Calculated properties

## Fe₄Pd₄Pt₅ in I4/m, tetragonal
DFT-r2SCAN results
density of states within about 0.4 eV of the Fermi level: 0.637 states/eV per atom
spin polarisation near the Fermi level: -46.63 %
largest spin moment on one atom: 3.387 μB

## Ge4Si5C3 in P3m1, -0.8% biaxial strain in the (0001) plane
r²SCAN-L results
density of states within about 0.4 eV of the Fermi level: 0.115 states/eV per atom

## MoRu₆ in C2/m, monoclinic, (001) plane strained biaxially by -0.8%
DFT-r2SCAN results
longest distance from Mo to its first shell of neighbours: 2.719 Å
strain normal to the (001) plane: 0.723 %

## MnBi₂O₆ in P-31m, trigonal, using the MgBi₂O₆ cell parameters
DFT-HSE06 results
net moment: 0.4 μB per atom

## LaMnPtGe₂ in I-4m2, tetragonal, (001) plane strained biaxially by -1%
DFT-r2SCAN results
density of states within about 0.4 eV of the Fermi level: 0.381 states/eV per atom
largest spin moment on one atom: 3.933 μB
energy relative to the unstrained cell: 2.284 meV/atom
mean in-plane stress, positive in tension: -1.833 GPa

## W5Si3 in I4/mcm, at 12 GPa
PET-OMat-S (machine-learned potential) results
volume: 14 Å³ per atom

## ZrCu₄Cd in F-43m, cubic
RPA@r²SCAN results
energy of formation: -0.2 eV per atom

## RbAsF₄ in C2, monoclinic
OFR2 results
remark: doubtful: it includes the strain energy of another functional's geometry
energy of formation: -2.3 eV per atom

## MnFe4Pt3Pd4 in Pmmm, +1.5% shear strain between [100] and [010]
DFT-HSE06 results
remark: not the ground state
theoretical band gap: 0.0 eV

## ordered Fe₂Si₁.₅Ge₁.₅ in C222, orthorhombic, +1.5% strain along [001], no Poisson relaxation
DFT-r2SCAN results
energy relative to the unstrained cell: 2.434 meV/atom
uniaxial stress, positive in tension: 4.196 GPa

## 6H-ZnS in P6₃mc, hexagonal, (10-10) plane strained biaxially by +2%
DFT-PBEsol results
volume: 20 Å³ per atom
measured: unstrained ZnS (8-layer polytype, P63mc): volume = 19.71 Å³/atom (diffraction)

## Mg₂In₃MnS₈ in R-3m, rhombohedral
MS2 results
net moment: 0.3 μB per atom

## Ca3LuNP2 in Immm
HSEsol results
theoretical smallest direct gap: 1.462 eV

## VWTi₂C₄ in R-3m, rhombohedral
DFT-PBEsol results
energy of formation: -0.6 eV per atom

## In₂Ga₃As₃Sb₂ in R3m, rhombohedral
DFT-PBEsol results
energy of formation: -0.1 eV per atom

## Sc5RhPd4 in P4/mmm
DFT-HSE06 results
theoretical band gap: 0.0 eV

## Sr2AuAsO6 in C2/m
SCAN results
remark: doubtful
hole mass (harmonic mean over directions): 3.103 m_e

## ZrS in P-62m, hexagonal
DFT-r2SCAN results
density: 5.161 g/cm³
mean distance to the nearest neighbour: 2.515 Å
lattice constant a: 6.336 Å
lattice constant c: 3.422 Å
mean distance from the S site to its 5 nearest neighbours: 2.574 Å

## VSe in Cmcm, orthorhombic, uniaxial strain ε = +3% along [010]
DFT-HSE06 results
theoretical band gap: 2.2 eV

## Ga₆AlN₆Sb in R3m, rhombohedral
PET-MAD-S 1.6 (machine-learned potential) results
elastic constant C44: 16.67 GPa
Poisson's ratio (Hill average): 0.317

## MgMn2SnO6 in R3
DFT-r2SCAN results
lattice constant a: 5.154 Å
lattice constant c: 13.99 Å
density: 5.400 g/cm³
mean distance to the nearest neighbour: 1.984 Å

## PbCd₄Se₂Te₃ in I-4m2, tetragonal
MS0 results
energy of formation: -0.4 eV per atom

## Cs₂Sr₂PAs in P4mm, tetragonal, (001)-plane biaxial strain: -2.25%, cell clamped out of plane
DFT-HSE06 results
theoretical band gap: 1.9 eV

## C₂₂H₁₈O₂ in P-1, triclinic, at a pressure of 3 GPa
rVV10 results
remark: doubtful
mean electron mass: 4.58 electron masses

## CaLa₂HfO₆ in R-3, rhombohedral
DFT-HSE06 results
theoretical smallest direct gap: 6.192 eV
median energy of the optical transitions: 10.31 eV

## La₂Mn₂O₅ in Pbam, orthorhombic, using the La₂Cu₂O₅ cell parameters
DFT-HSE06 results
theoretical band gap: 0.0 eV

## Ca₂Sc₃Se₆ in C2/m, monoclinic, using the Ca₂Sc₃S₆ cell parameters
DFT-PBEsol results
elastic Debye temperature: 377.0 K

## CsMg4SbBi2 in P4/mmm
mBEEF results
mean electron mass: 0.28 electron masses

## RhPb2 in Fm-3m
DFT (LDA) results
density of states within about 0.2 eV of the Fermi level: 0.496 states/eV per atom
mean Fermi velocity: 7.428 10⁵ m/s
shear modulus (Hill average): 27.20 GPa
Young's modulus (Hill average): 74.62 GPa
elastic constant C11: 147.2 GPa
elastic constant C12: 71.82 GPa

## Cd₃Be₂STe₄ in Cm, monoclinic, [010]–[100] shear strain: +1.5%
HISS results
remark: doubtful
hole mass (harmonic mean over directions): 0.337 m_e

## AgCo₄ in I4/m, tetragonal
PET-OMat-S (machine-learned potential) results
remark: without LO-TO splitting
top optical phonon: 241 cm⁻¹

## C₅H₈BrIN₂OTe in P-1, triclinic
SevenNet-l3i5+D3(BJ) (machine-learned potential) results
volume: 13 Å³ per atom